Calculated properties

compound; symmetry; system; theory; computed band gap Eg [eV]; measured
Mg3HgSe3Te; Pm; -; DFT-HSE06; 1.80; -
Ba2OHI; C2/m; -; DFT-HSE06; 4.21; -
Ti3Cu; P4/mmm; -; PBEsol+DMFT; 0.00; -
Rb2ScAlF4Cl4; I4/mmm; -; evGW@r²SCAN; 9.92; -
Ca2VIr3; P63/mmc; (10-10) face, 9.5 Å film; r²SCAN+SOC; 0.00; -
ZnSc2Se4 spinel; -; -; DFT-HSE06; 1.03; band gap 1.33 eV (powder, band-to-band photoluminescence peak)
Ru3Pt2Ag; Cm; (010) surface, 5.4 Å film; mBEEF; 0.00; -
HgAsP; R3m; (11-20) face, 5.2 Å film; DFT-HSE06; 1.13; -
CdZnS2; Pmc21; (010) surface, 13.8 Å film; GW (G₀W₀@PBEsol); 3.03; -
Li2BaSrP2; C2/m; -; DD-PBE0; 1.51; -
Ba2CuZn; Amm2; (010) face, 14.0 Å film; DFT-PBEsol; 0.00; -
Mg3Sc4Cu; P4/mmm; (110) surface, 11.5 Å film; DFT-HSE06; 0.00; -
Ba2HgPSb; P21/m; -; DFT-HSE06; 0.77; -
Ba6Au3Sb2As; Immm; -; PBE0-1/3; 1.82; -
AuCuSn2; P-3m1; (10-10) face, 7.3 Å film; DFT-HSE06; 0.00; -
VB3; R-3m; (11-20) face, 5.8 Å film; DFT (LDA); 0.00; -
Y6Al2O; Fm-3m; (111) surface, 10.9 Å film; DFT-HSE06; 0.00; -
ZrMo4; -; thin (100)-oriented layer, about 7 Å thick ({210} on the underlying cubic axes), with W for the outermost Mo; vdW-DF2; 0.00; -
ScRhPtIn; -; thin (100)-oriented layer, about 11 Å thick, with Cd for the outermost In; DFT-PBEsol; 0.00; -
aluminum oxide (Al2O3); P63/mmc; -; r²SCAN+D3(BJ); 5.26; Al2O3 (R-3c): band gap 8.8 eV
TiSnSSe3; Cm; -; HISS; 0.00; -
ThIr2Ge2; P4/nmm; -; HSE12s+SOC; 0.00; -
calcium metavanadate (CaV2O6); C2/c; (110) face, 14.0 Å film; HSE12; 5.11; -
Bi3SbTe6; P21/m; -; DFT-HSE06; 0.94; -